ordered GaSe₀.₅S₀.₅ (space group P2/m), uniaxially strained by +1% along [010], zero transverse strain by DFT-PBEsol -> hole mass (harmonic mean over directions) 0.574 m_e, energy relative to the unstrained cell 0.486 meV/atom, uniaxial stress, positive in tension 0.959 GPa
YZn₄Ga₂ (space group Cmmm), under an applied pressure of 5 GPa by DFT-HSE06 -> density of states within about 0.2 eV of the Fermi level 0.250 states/eV per atom, shear modulus (Hill average) 51.55 GPa, Young's modulus (Hill average) 131.6 GPa, Poisson's ratio (Hill average) 0.277, longitudinal speed of sound in a polycrystal 4.864 km/s, transverse speed of sound in a polycrystal 2.703 km/s
CuCd₂AlTe₄ (space group I4̄2m) by DFT-PBEsol -> elastic Debye temperature 194.6 K
zinc blende CdSe (space group F4̄3m), uniaxially strained by +2.25% along [111], zero transverse strain by DFT-HSE06 -> computed smallest direct gap 1.398 eV, hole mass (harmonic mean over directions) 0.268 m_e, energy relative to the unstrained cell 3.439 meV/atom, uniaxial stress, positive in tension 1.817 GPa; vs experiment: unstrained CdSe (P63mc): hole mass = 0.6 m_e; unstrained CdSe (sphalerite, F-43m): band gap = 1.7 eV (300 K, direct)
CBrAs (space group R3m) by r²SCAN+D3(BJ) (remark: doubtful) -> mean electron effective mass 1.11 m_e
ZnLa₅S₈ (space group I4̄) by BLYP -> density of states within about 0.4 eV of the Fermi level 0.244 states/eV per atom
AsS₂ (space group P3̄m1) by r²SCAN+D3(BJ) -> bulk modulus 43 GPa
PdTe6Br2 (space group P-1) by r²SCAN+rVV10 -> density of states within about 0.2 eV of the Fermi level 0.224 states/eV per atom
CH₇N₇O₄ (space group Pc) by HSE06+D3 -> lattice constant a 3.481 Å, lattice constant b 7.278 Å, lattice constant c 13.75 Å, density 1.731 g/cm³, mean distance to the nearest neighbour 1.114 Å, β of the conventional cell 94.19 °; vs experiment: a = 3.599 Å (single crystal, 293 K, single-crystal X-ray diffraction, on the paper's own axes)
Cu₃GeTe₂ (space group P6₃/mmc) by optB88-vdW -> density of states within about 0.4 eV of the Fermi level 0.327 states/eV per atom
PtZn₂Ge (space group P6₃/mmc), under biaxial strain of -1.5% in the (0001) plane by DFT-r2SCAN -> computed band gap 0.00 eV
ordered Cu₂Sn₀.₅Ge₀.₅Te₃ (space group Cm) by DFT-PBEsol -> density of states within about 0.4 eV of the Fermi level 0.238 states/eV per atom
CsPdO6Br (space group P312) by DFT-r2SCAN (remark: doubtful) -> hole mass (harmonic mean over directions) 5.910 m_e
Ca₄Sb₂S (space group I4/mmm) by AK13 -> mean electron effective mass 0.54 m_e
Mn₃Zn₁₁ (space group Immm), under biaxial strain of -1% in the (001) plane by DFT-PBEsol -> volume 13.7 Å³/atom
CdSiN2 (space group I-42d), -1.2% biaxial strain in the (001) plane by PET-MAD-S 1.6 (machine-learned potential) -> volume 11.7 Å³/atom
La₂Ti₂O₅Se₂ (space group I4/mmm) by MACE-MPA-0+D3(BJ) (machine-learned potential) (remark: without LO-TO splitting) -> highest zone-center phonon frequency 823 cm-1
BaLi4Sb2 (space group R-3m) by DFT-HSE06 -> computed band gap 1.01 eV
In₃ScO₆ (space group R3̄), [112̄0], [0001] shear strain component = +5.4% by DFT-HSE06 -> computed band gap 3.31 eV
ordered In₀.₂Ga₀.₈P₀.₄As₀.₆ (space group Imm2), uniaxial strain ε = -1% along [010] by DFT-HSE06 -> longest distance from As to its first shell of neighbours 2.600 Å, mean transverse strain 0.166 %
Cu₂HgSiSe₄ (space group I4̄2m) by WC -> elastic constant C44 29.92 GPa, Poisson's ratio (Hill average) 0.373, longitudinal speed of sound in a polycrystal 4.068 km/s, transverse speed of sound in a polycrystal 1.833 km/s, elastic Debye temperature 218.7 K
RbSeO₄ (space group P1̄) by DFT-PBEsol -> volume 18.8 Å³/atom
In₃AlO (space group Pm3̄m) by DFT-r2SCAN -> lowest optical phonon at the zone centre (negative if imaginary) -92.53 cm⁻¹
Cu₃SbSe₄ (space group I4̄2m), uniaxial strain ε = +2% along [001] by DFT-PBEsol -> density of states within about 0.2 eV of the Fermi level 0.336 states/eV per atom, energy relative to the unstrained cell 0.946 meV/atom, uniaxial stress, positive in tension 0.788 GPa
Co₅Cu (space group P6̄m2) by PBEsol+DMFT -> largest lasting moment of a d shell in the paramagnet 0.749 μB, largest instantaneous moment of a d shell 1.598 μB, mass enhancement of the quasiparticles 2.036
V₈Re (space group I4/mmm) by MACE-MPA-0 (machine-learned potential) (remark: without LO-TO splitting) -> highest zone-center phonon frequency 287 cm-1
Ir₂VAl (space group Fm3̄m) by RPA@PBEsol (remark: doubtful: it includes the strain energy of another functional's geometry) -> formation energy -0.62 eV/atom
ordered Hf₀.₁₂₅Ti₀.₈₇₅O₂ (space group P1), uniaxial strain ε = +2% along [001] by DFT-r2SCAN -> lattice constant a 5.151 Å, lattice constant b 5.456 Å, lattice constant c 9.466 Å, density 4.804 g/cm³, mean distance to the nearest neighbour 1.901 Å, shortest distance from Ti to its first shell of neighbours 1.856 Å
Cd₃Dy (space group I4/mmm), uniaxial strain ε = +1.2% along [110] by SevenNet-l3i5 (machine-learned potential) (remark: doubtful) -> energy relative to the unstrained cell 0.100 meV/atom, uniaxial stress, positive in tension 0.111 GPa
SbI₃ (space group P3̄1m) by HSEsol -> computed band gap 2.29 eV; vs experiment: SbI3 (R-3): band gap = 2.2 eV
NbMnPd₆ (space group P4/mmm) by DFT-r2SCAN -> transverse speed of sound in a polycrystal 2.757 km/s, elastic Debye temperature 371.5 K
MgCu₂SiS₂TeSe (space group Cm), Cm configuration, 67% heteroatomic pairs by PET-OMat-S (machine-learned potential) -> volume 21.8 Å³/atom